DFT results

Q: What does GGA-PBE give for TaWS₂Se₂ (space group P3m1) (+3% (0001) biaxial strain)?
A: The DOS within ~0.2 eV of EF is 0.434 states/eV per atom.

Task: estimate the GGA-PBEsol result for K2SnGeCl6 (space group P4/mmm).
Answer: crystal density 2.641 g/cc, mean nearest-neighbour (NN) spacing 2.824 Å, lattice parameter a 5.331 Å, unit cell dimension c 10.67 Å and K-site bond length averaged over the 12 nearest neighbours 3.773 Å

Task: estimate the GGA-PBE result for ordered Hf₀.₂₅Ti₀.₇₅Si (space group Pmmm) (+0.5% (001) biaxial strain).
Answer: DOS within ~0.2 eV of EF 0.582 states/eV per atom, energy difference ΔE with respect to the unstrained lattice 0.368 meV atom⁻¹ and average in-plane stress (tensile positive) 0.865 GPa

Q: What does GGA-PBEsol give for Ga₂NAs (space group P4̄m2)?
A: The average volume per atom is 16.4 Å3/atom.

Task: estimate the DFT-LDA result for niobium tungsten molybdenum sulfide (NbWMo₂S₈) (space group Cm) (uniaxial strain ∥ [010]: +2.4%, transverse dimensions constant) (remark: doubtful: the average over energy may be far from the value at the Fermi level itself, and can even change the other way).
Answer: DOS within ~0.4 eV of EF 0.229 states/eV per atom

Task: estimate the GGA-PBEsol result for Pb2Mn2PAs (space group P4mm) (on the lattice of Na2Mn2PAs).
Answer: net magnetization 0.00 μB/atom

Task: estimate the r²SCAN result for CuCo (space group P3m1) (on the lattice of RhCo).
Answer: computed energy gap 0.00 eV

Q: What does PET-OMat-S (machine-learned potential) give for Nb₄BPTe₂ (space group P3̄m1) (-1.5% (0001) biaxial strain)?
A: The energy difference ΔE with respect to the unstrained lattice is 4.778 meV atom⁻¹ and the average in-plane stress (tensile positive) is -2.839 GPa.

Task: estimate the PBE+D3(BJ) result for In4PAs3 (space group R3m) (+3% biaxial strain in the (0001) plane).
Answer: average volume per atom 29.5 Å3/atom

Task: estimate the GGA-PBEsol result for CdZnO2 (space group R3m).
Answer: C44 16.84 GPa, polycrystalline Poisson's ratio ν (Hill average) 0.405, polycrystalline longitudinal elastic wave velocity vl 4.864 km s⁻¹, polycrystalline transverse sound velocity 1.942 km s⁻¹ and elastic-constant Debye temperature TD 273.1 K

Q: What does MACE-MPA-0 (machine-learned potential) give for titanium tin oxide (Ti₂SnO) (space group Cmmm)?
A: The average volume per atom is 16.2 Å3/atom.

Task: estimate the MACE-MPA-0 (machine-learned potential) result for selenospinel CuRh₂Se₄ (-1.6% (001) biaxial strain).
Answer: energy difference ΔE with respect to the unstrained lattice 4.286 meV atom⁻¹ and average in-plane stress (tensile positive) -2.142 GPa

Experimentally, unstrained NiWO4 (P2/c) has an ordered moment of 2.25 μB (single crystal, for Ni, single-crystal neutron diffraction).
Q: What does mBJ give for wolframite NiWO₄ (uniaxial [001] strain of -1.2%)?
A: The maximum local spin moment is 1.797 μB.

Task: estimate the MACE-MPA-0 (machine-learned potential) result for YVO₂Se₂ (space group P4̄m2) (remark: doubtful: it relaxed to a cell whose proportions differ from the given one's by over 8%; without LO-TO splitting).
Answer: highest phonon wavenumber at q = 0 (without LO–TO splitting) 448 1/cm

Task: estimate the DFT-LDA result for InAg3Se2 (space group Pmmm) (on the lattice of InNa3Se2) (remark: doubtful: the k-mesh, or the interpolation on it, may be too coarse).
Answer: DOS within ~0.2 eV of EF 0.349 states/eV per atom

Task: estimate the GGA-PBEsol result for matlockite (PbFCl) (space group P4/nmm).
Answer: bulk modulus K 58 GPa